First-principles data

Cd2Hg2SeS2Te [Pm] was studied in PET-MAD-S 1.6 (machine-learned potential), where its atomic volume equals 28.8 Å3/atom.
Within PET-OMat-S (machine-learned potential), nickel orthogermanate (Ni2GeO4) [Fd-3m] (ε_biax = -2% in the (001) plane) is found to have an atomic volume of 10.1 Å3/atom.
hcp hafnium metal was studied in HSEsol, where its atomic volume equals 22.1 Å3/atom. Experimentally, it has a volume of 22.35 Å³/atom (diffraction).
Within PET-OMat-S (machine-learned potential), CdAlInS4 [I-4] is found to have an atomic volume of 26.0 Å3/atom.
Cs2Ca2SbBi [P4mm] was studied in r2SCAN, where its atomic volume equals 44.6 Å3/atom.
Mg2Pb4S5Se [Pmm2] was studied in vdW-DF, where its atomic volume equals 26.3 Å3/atom.
Within PBEsol, La4AsTe3 [Cmmm] is found to have an atomic volume of 31.6 Å3/atom.
Within LDA, rubidium niobate (RbNbO3) [R3m] is found to have an atomic volume of 12.9 Å3/atom. Experimentally, RbNbO3 (P-1) has a volume of 17.27 Å³/atom (diffraction).
Within r2SCAN, TaPd [P4/mmm] is found to have an atomic volume of 16.1 Å3/atom.
Within rigid-ion Morse (force field), barium metatitanate (BaTiO3) [R-3] is found to have an atomic volume of 14.9 Å3/atom. In experiments on BaTiO3 (R3m), the volume is 12.84 Å³/atom (diffraction).
Within r2SCAN, Ba2LuAuO6 [Fm-3m] is found to have an atomic volume of 14.4 Å3/atom.
hafnium indium carbide (Hf2InC) [R3m] was studied in PET-OMAD-S (machine-learned potential), where its atomic volume equals 17.3 Å3/atom.
InAl4Sb4P [Cm] was studied in HSE06, where its atomic volume equals 28.3 Å3/atom.
Within r2SCAN, α-titanium is found to have an atomic volume of 17.3 Å3/atom. When Ti (P63/mmc) is measured, the volume is 17.66 Å³/atom (diffraction).
Within MACE-MPA-0 (machine-learned potential), PtNi2Ge4 [R-3m] is found to have an atomic volume of 15.8 Å3/atom.
Within PBEsol, BaSr2Ga4O9 [R32] is found to have an atomic volume of 12.2 Å3/atom.